First-principles data

Li5HfP3 (space group C2/c) by PET-OMat-S (machine-learned potential) => atomic volume 17.6 Å3/atom
Ca2NI (space group R-3m, No. 166) by CHGNet 0.3.0 (machine-learned potential) => atomic volume 23.4 Å3/atom
Ge2N2O (space group Cmc21), -1% biaxial strain in the (010) plane by revPBE+D3(BJ) => atomic volume 13.5 Å3/atom; vs experiment: unstrained Ge2N2O (Cmc21): volume = 13.68 Å³/atom (diffraction)
2H-tungsten diselenide, (0001)-plane biaxial strain: -3% by GFN1-xTB (tight binding) => atomic volume 17.9 Å3/atom; vs experiment: unstrained WSe2 (P63/mmc): volume = 20.15 Å³/atom (diffraction)
Zn2PbSn (space group Pm, No. 6) by revPBE => atomic volume 23.7 Å3/atom
ordered Hg0.5Zn0.5S (space group P63mc, No. 186), +2.25% [1-100] uniaxial strain by Stillinger-Weber (force field) => atomic volume 22.5 Å3/atom
AgAuNi4Sn4 (space group Pm), +2.4% uniaxial strain along [010] by LDA => atomic volume 16.3 Å3/atom
Mn3B3C (space group P63/mmc) by PBE => atomic volume 10.6 Å3/atom
Ta2NbSi6 (space group C222, No. 21), (001)-plane biaxial strain: -1.5% by PBEsol => atomic volume 14.0 Å3/atom
In3GaS6 (space group R3), +0.75% uniaxial strain along [11-20] by PET-OMAD-S+D3(BJ) (machine-learned potential) => atomic volume 20.4 Å3/atom
HfNbN2 (space group P-6m2, No. 187), 5 GPa by PET-MAD-S 1.6 (machine-learned potential) => atomic volume 10.8 Å3/atom
PbSnSSe (space group Pmm2) by PBE => atomic volume 27.6 Å3/atom
B2 PdMg by LDA => atomic volume 15.0 Å3/atom; vs experiment: volume = 15.19 Å³/atom (diffraction)
Mg2Cr2Zr2O9 (space group P-3c1, No. 165) by PBE+U => atomic volume 11.3 Å3/atom
LaAlSi (space group I41md), +2% biaxial strain in the (001) plane by PBE+D3 => atomic volume 23.1 Å3/atom
gallium(III) phosphide (space group R-3m, No. 166), (0001)-plane biaxial strain: -0.75% by PBE => atomic volume 20.9 Å3/atom; vs experiment: unstrained GaP (F-43m): volume = 20.24 Å³/atom (diffraction)
LiGaS2 (space group Pmmm) by PET-OMAD-S (machine-learned potential) => atomic volume 21.3 Å3/atom; vs experiment: LiGaS2 (Pna21): volume = 19.90 Å³/atom (diffraction)
Mg6CdZnO8 (space group P4/mmm, No. 123), (001)-plane biaxial strain: -0.75% by PET-MAD-S 1.6 (machine-learned potential) => atomic volume 9.9 Å3/atom
manganese gallium nitride (space group P4/mmm, No. 123) by PBEsol (remark: not the ground state) => atomic volume 10.5 Å3/atom; vs experiment: Mn3GaN (Pm-3m): volume = 11.85 Å³/atom (diffraction)
Cs2ClBr (space group P4/mmm), +2.4% biaxial strain in the (001) plane by PBEsol => atomic volume 37.2 Å3/atom
IrNiSi2 (space group Pmn21, No. 31) by PBE => atomic volume 13.5 Å3/atom
Hf5CuSn3 (space group P63/mcm) by PBEsol => atomic volume 19.9 Å3/atom
GeSb2Se2Te2 (space group Imm2), at 2 GPa by PBE => atomic volume 29.4 Å3/atom
KHP2O6 (space group R32, No. 155) by PBE+D3(BJ) => atomic volume 8.1 Å3/atom